First-principles data

Crystal	Symmetry	Case	Method	Remark	Result	experiment
rock-salt EuO	-	-	PBEsol	doubtful	average DOS within approximately ±0.2 eV of the Fermi level 0.715 states/eV per atom; spin polarization around the Fermi energy 83.00 %	-
TiSe	Pnma	(010) surface, 6.8 Å film	PBEsol	-	mean nearest-neighbour distance 2.460 Å; extent of the slab's atomic coordinates along the surface normal 5.645 Å; minimum nearest-neighbour distance 2.414 Å	-
GaP	-	neutral missing P atom, 32-atom simulation cell	PBEsol	-	average nearest-neighbor outward relaxation at the defect site -0.195 Å; maximum host-atom displacement 0.195 Å	-
SnPbC2Si12	R3m	-	SCAN	doubtful: it includes the strain energy of another functional's geometry	energy of mixing ΔE_mix (reference states: SnCSi6 and PbCSi6, both in space group R3m) 0.533 meV atom⁻¹	-
(0 1 0) GaNbO4 surface	Cmmm	film thickness 10.0 Å	PBEsol	-	mean nearest-neighbour distance 1.948 Å; extent of the slab's atomic coordinates along the surface normal 9.157 Å; minimum nearest-neighbour distance 1.907 Å	-
ordered ScTa0.5Nb0.5O4	P2	Hf at the Sc position (site 1 of 2), site fraction 1/4	SevenNet-0+D3(BJ) (machine-learned potential)	-	substitution energy E_sub 0.3 eV	-
Mg2HgS2Se	P3m1	Br at the Se position, site fraction 1/4	RPBE	-	calculated largest E_g near the Fermi energy 1.152 eV; calculated E_LUMO − E_HOMO 0.000 eV	-
(1 0 0) Cu2Zn surface	I4/mmm	film thickness 6.6 Å	WC	-	average DOS within approximately ±0.2 eV of the Fermi level 0.352 states/eV per atom	-
monoclinic LaTaO4	-	neutral missing O atom (site 1 of 4), 24-atom simulation cell	r2SCAN	-	maximum host-atom displacement 0.145 Å	-
CuIn2O4	I41/amd	Ge at the In position, site fraction 1/8	r2SCAN	-	average DOS within approximately ±0.4 eV of the Fermi level 0.307 states/eV per atom; spin polarization around the Fermi energy -97.52 %; total spin moment per cell 3 Bohr magnetons; maximum local spin moment 0.554 Bohr magnetons	-
(11-20) ZrMoN2 surface	P-6m2	film thickness 5.9 Å	LDA	-	average DOS within approximately ±0.2 eV of the Fermi level 0.668 states/eV per atom	-
MnHfO3	R3c	-	r2SCAN	-	maximum local spin moment 3.982 Bohr magnetons	-
ordered Sn0.25Si0.75	P1	Al at the Si position (site 9 of 9), site fraction 1/18	PBEsol	-	average DOS within approximately ±0.4 eV of the Fermi level 0.160 states/eV per atom	-
SiO2	I41/amd	-	BKS (force field)	-	atomic volume 8 A^3/atom	SiO2 (P3121): volume = 12.62 Å³/atom (diffraction)
Ti4NbRuC3N3	Pm	-	PBE	-	average DOS within approximately ±0.4 eV of the Fermi level 0.325 states/eV per atom; energy of mixing ΔE_mix (reference states: Ti4Nb2C3N3 and Ti4Ru2C3N3, both in space group Pm) -23.24 meV atom⁻¹	-
(0 1 0) LiC surface	Immm	film thickness 12.1 Å	PBE+D3(BJ)	-	calculated smallest valence-to-conduction band gap at the same k-point 2.798 eV	-
(11-20) ordered CdBeS1.5Te0.5 surface	P3m1	film thickness 3.9 Å	PBEsol	doubtful: it includes the strain energy of another functional's geometry	surface energy γ 0.2 J m⁻²	-
SnS2	Fd-3m	-	HSE06@PBE	-	calculated bandgap 1.9 eV	SnS2 (CdI2 type, P-3m1): band gap = 2.21 eV (single crystal, 300 K, indirect, allowed transitions, optical absorption)
TiWSi4	F222	-	PW91	-	average DOS within approximately ±0.4 eV of the Fermi level 0.345 states/eV per atom	-
ordered In0.5Ga0.25Al0.25Sb	P1	neutral missing Sb atom (next to 1 Al, 2 Ga and 1 In), 32-atom simulation cell, with respect to the elemental phases	PBE	-	ΔE_f 2.6 eV	-
(1 1 0) zinc-blende InBi surface	-	film thickness 9.7 Å	r2SCAN	-	electron affinity χ 4.0 eV	-
w-BN	-	neutral missing B atom, biaxially strained by +1.5% in the (0001) plane, cell of 36 atoms	PBE	doubtful: the moment doesn't fit the electron count, so bands are partly filled on this k-mesh	total spin moment per cell 1.222 Bohr magnetons; maximum local spin moment 0.229 Bohr magnetons	-
K2HCl	R-3m	neutral K interstitial, 28-atom cell	LAK	doubtful	total spin moment per cell 0.000 Bohr magnetons; maximum local spin moment 0.000 Bohr magnetons	-
Sc3InAlN5	I4mm	-	PBEsol	doubtful: the gap is so narrow that the bands may be inverted	hole conductivity effective mass (directional harmonic mean) 0.331 m₀	-